* NaTl(SO4)2 (C2/m): DFT-HSE06 calculated least direct gap 3.77 eV, calculated band gap with spin-orbit coupling 3.73 eV, calculated least direct gap with spin-orbit coupling 3.78 eV
* diantimony triselenide (R-3c): r2SCAN+rVV10 density 5.36 g/cm³; vs observed: Sb2Se3 (Pnma): density = 5.81 g/cm³ (300 K)
* Sc3Co2Ni (P4/mmm): DFT-r2SCAN volume 15.6 Å³/atom
* Ta6NbAl (Pm-3): DFT-r2SCAN energy of formation -0.08 eV/atom
* EuAu2 (Imma): DFT-r2SCAN states at Fermi level with spin-orbit coupling 0.59 per eV per atom
* TlCuSe (P4/nmm): DFT-HSE06 calculated least direct gap 1.49 eV, calculated band gap with spin-orbit coupling 0.27 eV, calculated least direct gap with spin-orbit coupling 1.32 eV; vs observed: TlCuSe (P4/nmm): band gap = 0.56 eV (polycrystal, doped, Arrhenius fit of Hall carrier density)
* NbAu3 (P4/mmm): DFT-r2SCAN volume 17.5 Å³/atom
* NbV2Se4 (C2/m): DFT-r2SCAN nearest neighbours (V–Se) 2.52 Å, nearest neighbours (Nb–Se) 2.61 Å